DFT results

As measured, NaH3Se2O6 (P21/c) has an optical gap of 4.9 eV (single crystal, 298 K, approximate value, optical absorption edge). At the PBE0 level, NaH$_3$Se$_2$O$_6$ (space group P2$_1$/c, monoclinic) shows a calculated bandgap of 6.76 eV. Measurements on KClO4 (Pnma) find a refractive index of 1.47 (orthorhombic, at 589 nm, anisotropic crystal). According to DFT-HSE06, KClO4 (space group Pnma) (remark: of the electrons alone, at long wavelengths) has an index of refraction of 1.44 and a Δn of 0.00291. Experiment gives As4S3 (Pnma) a = 9.12, b = 7.99, c = 10.1 Å (diffraction, on the paper's own axes). At the r²SCAN+rVV10 level, dimorphite (As$_4$S$_3$) shows an a of 9.148 angstrom, a cell length b of 7.949 angstrom and a lattice parameter c of 10.197 angstrom. Experiment gives SrBi2Nb2O9 (Cmc21) a band gap of 3.43 eV (powder, UV-visible absorption edge). At the r²SCAN+D3 level, SrBi2Nb2O9 (space group Cmc21) shows a calculated minimum direct band gap of 2.79 eV. According to vdW-DF-cx, CsH2PO4 (space group P21/m) has a compression modulus of 23 GPa. In the lab, PbSe (Fm-3m) shows a shear modulus of 25.3 GPa (300 K, ultrasonic pulse-echo), a Young's modulus of 65.2 GPa (300 K, ultrasonic pulse-echo), a Poisson's ratio of 0.29 (300 K, ultrasonic pulse-echo), a C11 of 123.7 GPa (300 K) and a C12 of 19 GPa (300 K). According to AM05, rock salt PbSe (space group Fm$\bar{3}$m, cubic) has a shear modulus (isotropic average) of 29.8 GPa, an E (polycrystalline average) of 74.9 GPa, an aggregate Poisson's ratio of 0.258, a second-order elastic constant C$_{11}$ of 132 GPa, a second-order elastic constant C$_{12}$ of 11.5 GPa and a second-order elastic constant C$_{13}$ of 11.5 GPa. When Li3BO3 (P21/c) is measured, the static permittivity is 5 (ceramic, approximate value, microwave frequency). According to DFT-PBEsol, Li$_3$BO$_3$ (space group P2$_1$/c, monoclinic) has a static dielectric constant of 7.0. In the lab, PbTe (Fm-3m) shows a volume of 29.18 Å³/atom (diffraction). According to MS2, rock salt PbTe has a volume of 33.5 A^3/atom. Measurements on Ga3Co (P42/mnm) find a = 6.23, c = 6.431 Å (tetragonal). At the HSEsol level, Ga$_3$Co (space group P4$_2$/mnm, tetragonal) shows an a of 6.130 angstrom and a lattice parameter c of 6.294 angstrom. According to SCAN, La5Ge3 (space group P63/mcm) has a total magnetic moment per atom of 0.36 Bohr magnetons per atom. As measured, Na2S2 (P63/mmc) has a formation enthalpy of -398 kJ/mol (powder, 298.15 K, experimental value quoted from the National Bureau of Standards tables). At the rev-vdW-DF2 level, β-Na$_2$S$_2$ (space group P6$_3$/mmc, hexagonal) shows a ΔE$_f$ of -0.90 eV per atom. When TlSbS2 (P-1) is measured, the smallest direct gap is 1.69 eV (300 K, reflectivity). According to G0W0 from HSE06, weissbergite (TlSbS$_2$) (geometry optimized at the r²SCAN+rVV10 level) has a calculated minimum direct band gap of 2.30 eV. According to RPBE, scheelite-type MoBaO$_4$ (space group I4$_1$/a, tetragonal) has a frequency of the highest optical mode at Γ with LO–TO splitting of 867 cm^-1. In the lab, ZrIrSn (P-62m) shows a volume of 18.88 Å³/atom (diffraction). At the LAK level, ZrIrSn (space group P-62c) shows a volume of 19.9 A^3/atom. In experiments on SiC (F-43m), the electronic permittivity is 6.38 (3C, 298 K). According to DFT-PBEsol, 3C-SiC (space group F$\bar{4}$3m, cubic) (at the r²SCAN equilibrium geometry) (remark: on the structure from r²SCAN) has a high-frequency dielectric constant of 7.06. In experiments on Sn2Pd (I41/acd), a = 6.49, c = 24.39 Å (low-temperature, tI48). According to vdW-DF2, α-Sn$_2$Pd has an a of 6.860 angstrom and a lattice parameter c of 25.981 angstrom. At the PBE0 level, Nb (space group Im-3m) shows a total magnetic moment per atom of 0.00 Bohr magnetons per atom. Measurements on BiSeI (Pnma) find a formation enthalpy of -102.4 kJ/mol (powder, 298 K, EMF with an ionic-liquid electrolyte). According to MS2, BiSeI (space group Pnma, orthorhombic) has a ΔE$_f$ of -0.40 eV per atom. In the lab, SrO2 (I4/mmm) shows a formation enthalpy of -640 kJ/mol (298 K). According to revPBE+D3, SrO$_2$ (space group I4/mmm, tetragonal) has a ΔE$_f$ of -1.93 eV per atom. In the lab, Fe2GeO4 (Fd-3m) shows an ordered moment of 4.05 μB (for Fe, 1.8 K, neutron powder diffraction). According to DFT-PBEsol, Fe2GeO4 (space group Fd-3m) has a spin moment at the Fe site of 3.34 μ_B. In experiments on Ta2Mg4O9 (P-3c1), the highest zone-centre phonon is 823 cm⁻¹ (powder, 84 K, Raman scattering). According to r²SCAN+D4, corundum-type Ta$_2$Mg$_4$O$_9$ (space group P$\bar{3}$c1, trigonal) (remark: without LO-TO splitting) has a highest-frequency Γ mode without LO–TO splitting of 822 cm^-1. As measured, Mo2N (I41/amd) has a formation enthalpy of -81.9 kJ/mol (at 298 K, by combustion calorimetry). At the optB88-vdW level, Mo$_2$N (space group I4$_1$/amd, tetragonal) shows a ΔE$_f$ of -0.39 eV per atom. At the DFT-PBE level, ZrGeTe$_4$ (space group Cmc2$_1$, orthorhombic) shows a ΔE$_f$ of -0.52 eV per atom. Experimentally, KBr (Fm-3m) has a zone-centre TO phonon of 117 cm⁻¹ (200 K). At the HSE06+D3 level, rock salt KBr shows a TO phonon wavenumber at the Brillouin zone centre of 127 cm^-1. Experiment gives MoSrO4 (I41/a) a volume of 14.71 Å³/atom (diffraction). At the optB88-vdW level, tetragonal MoSrO$_4$ shows a volume of 14.7 A^3/atom. Measurements on OsSe2 (Pa-3) find a = 5.94 Å (C2 (pyrite type), diffraction). At the HSEsol level, pyrite-type OsSe$_2$ shows an a of 5.898 angstrom. At the BLYP level, 1T-ZrSe$_2$ (space group P$\bar{3}$m1, trigonal) (remark: it relaxed far from the starting structure; the highest polar mode's) shows a TO phonon wavenumber at the Brillouin zone centre of 232 cm^-1. At the SCAN level, Tl2SnS3 (space group C2/m) shows an a of 23.360 angstrom, a cell length b of 3.864 angstrom, a lattice parameter c of 7.432 angstrom and a beta of 91.95 deg. Measurements on Bi2Te3 (R-3m) find a highest zone-centre phonon of 134 cm⁻¹ (tetradymite, Raman spectroscopy). At the r²SCAN0 level, rhombohedral Bi$_2$Te$_3$ (space group R$\bar{3}$m, rhombohedral) (remark: without LO-TO splitting) shows a highest-frequency Γ mode without LO–TO splitting of 152 cm^-1. When Al3Ta (I4/mmm) is measured, a = 3.84 Å (tI8). According to DFT-r2SCAN, D022 Al$_3$Ta has an a of 3.833 angstrom and a lattice parameter c of 8.494 angstrom. According to r²SCAN+D3, pyrochlore Hf$_2$La$_2$O$_7$ (space group Fd$\bar{3}$m, cubic) has a frequency of the highest optical mode at Γ with LO–TO splitting of 762 cm^-1. In experiments on MoVO5 (P4/n), a = 6.608 Å. At the PBE+D3 level, MoVO$_5$ (space group P4/n, tetragonal) (remark: D3 may have made this false) shows an a of 6.596 angstrom and a lattice parameter c of 4.385 angstrom.